Compound & Symmetry & Method & Total (electronic + ionic) dielectric constant & measured \\
\hline
PbB5O7F3 & Cmc21 & r2SCAN & 8 & - \\
LaMn$_{2}$O$_{5}$ & No. 55 & r2SCAN+U and HSE06 & 15 & - \\
stannic sulfide (SnS$_{2}$) & No. 166 & r2SCAN and r2SCAN+rVV10 & 13 & SnS2 (P-3m1): static permittivity = 17.8 (in the basal plane) \\
PtSnTe & No. 198 & r2SCAN & 37 & - \\